Calculated properties

With r²SCAN, we obtain for CsNa2Cl3·2H2O (#15) a shear modulus of 10.7 GPa, a tensile modulus of 27.4 GPa, a ν of 0.28, a ρ_calc of 2.55 g/cm3, a bulk modulus −V(∂P/∂V) of 20.6 GPa and an elastic anisotropy index Aᵁ of 0.49. Calculations on LaAl (Pbcm) with r²SCAN yield a shear modulus of 34.8 GPa, a tensile modulus of 86.1 GPa, a ν of 0.24, a ρ_calc of 5.16 g/cm3, a bulk modulus −V(∂P/∂V) of 54.3 GPa and an elastic anisotropy index Aᵁ of 0.12. When LaAl (Cmcm) is measured, the density is 5.145 g/cm³ (X-ray density). Calculations on Mn8TiZr3 (#156) with r²SCAN yield a shear modulus of 81.0 GPa, a tensile modulus of 184 GPa, a ν of 0.14, a ρ_calc of 6.56 g/cm3, a bulk modulus −V(∂P/∂V) of 84.1 GPa and an elastic anisotropy index Aᵁ of 0.01. Calculations on FeRh3 (#139) with r²SCAN yield a shear modulus of 119 GPa, a tensile modulus of 307 GPa, a ν of 0.29, a ρ_calc of 11.2 g/cm3, a bulk modulus −V(∂P/∂V) of 242 GPa and an elastic anisotropy index Aᵁ of 0.82. Calculations on MgSc3Zn8 (#156) with r²SCAN yield a shear modulus of 57.3 GPa, a tensile modulus of 141 GPa, a ν of 0.23, a ρ_calc of 5.76 g/cm3, a bulk modulus −V(∂P/∂V) of 87.7 GPa and an elastic anisotropy index Aᵁ of 0.10. Calculations on Si4Ta3Zr2 (#14) with r²SCAN yield a shear modulus of 122 GPa, a tensile modulus of 302 GPa, a ν of 0.23, a ρ_calc of 9.36 g/cm3, a bulk modulus −V(∂P/∂V) of 189 GPa and an elastic anisotropy index Aᵁ of 0.07. Calculations on Ag6MgY5 (#71) with r²SCAN yield a shear modulus of 25.3 GPa, a tensile modulus of 67.4 GPa, a ν of 0.33, a ρ_calc of 6.72 g/cm3, a bulk modulus −V(∂P/∂V) of 67.7 GPa and an elastic anisotropy index Aᵁ of 0.23. Calculations on alpha-B6O with r²SCAN yield a shear modulus of 220 GPa, a tensile modulus of 504 GPa, a ν of 0.15, a ρ_calc of 2.62 g/cm3, a bulk modulus −V(∂P/∂V) of 234 GPa and an elastic anisotropy index Aᵁ of 0.20. When it is measured, the shear modulus is 207 GPa (polycrystal, 99% dense, pulse-echo ultrasound), the Young's modulus is 484 GPa (polycrystal, 99% dense, pulse-echo ultrasound), the density is 2.64 g/cm³ (B4C type, powder) and the bulk modulus is 181 GPa. With r²SCAN, we obtain for Bi2ClGdO4 (#123) a shear modulus of 38.3 GPa, a tensile modulus of 98.4 GPa, a ν of 0.28, a ρ_calc of 8.23 g/cm3, a bulk modulus −V(∂P/∂V) of 68.3 GPa and an elastic anisotropy index Aᵁ of 2.1. Calculations on alpha-Cu2O7P2 with r²SCAN yield a shear modulus of 48.6 GPa, a tensile modulus of 124 GPa, a ν of 0.28, a ρ_calc of 4.06 g/cm3, a bulk modulus −V(∂P/∂V) of 68.7 GPa and an elastic anisotropy index Aᵁ of 3.5. As measured, it has a density of 4.15 g/cm³. With r²SCAN, we obtain for AgSr (#63) a shear modulus of 14.6 GPa, a tensile modulus of 37.7 GPa, a ν of 0.29, a ρ_calc of 5.13 g/cm3, a bulk modulus −V(∂P/∂V) of 30.0 GPa and an elastic anisotropy index Aᵁ of 0.28. When AgSr (orthorhombic, Pnma) is measured, the density is 5.13 g/cm³ (X-ray diffraction). Calculations on Sc6Ir5Zn (Immm) with r²SCAN yield a shear modulus of 68.1 GPa, a tensile modulus of 179 GPa, a ν of 0.31, a ρ_calc of 10.7 g/cm3, a bulk modulus −V(∂P/∂V) of 160 GPa and an elastic anisotropy index Aᵁ of 0.32. With r²SCAN, we obtain for Ba4IrSr5 (#139) a shear modulus of 7.1 GPa, a tensile modulus of 17.6 GPa, a ν of 0.24, a ρ_calc of 3.60 g/cm3, a bulk modulus −V(∂P/∂V) of 11.0 GPa and an elastic anisotropy index Aᵁ of 0.57. With r²SCAN, we obtain for Ba4SrInAl5 (P-6m2) a shear modulus of 16.7 GPa, a tensile modulus of 42.0 GPa, a ν of 0.26, a ρ_calc of 4.15 g/cm3, a bulk modulus −V(∂P/∂V) of 28.3 GPa and an elastic anisotropy index Aᵁ of 0.30. Calculations on K2NiF4-type Ca2O4Si with r²SCAN yield a shear modulus of 112 GPa, a tensile modulus of 276 GPa, a ν of 0.23, a ρ_calc of 3.86 g/cm3, a bulk modulus −V(∂P/∂V) of 172 GPa and an elastic anisotropy index Aᵁ of 0.16. In experiments on Ca2O4Si (P21/c), the bulk modulus is 103 GPa (powder). In experiments on Ca2O4Si (phase not stated), the Young's modulus is 140 GPa. In experiments on Ca2O4Si (β (larnite), P21/c), the density is 3.31 g/cm³ (X-ray density). Calculations on Ag2BiPd (#216) with r²SCAN yield a shear modulus of 13.2 GPa, a tensile modulus of 37.9 GPa, a ν of 0.44, a ρ_calc of 11.4 g/cm3, a bulk modulus −V(∂P/∂V) of 99.1 GPa and an elastic anisotropy index Aᵁ of 26.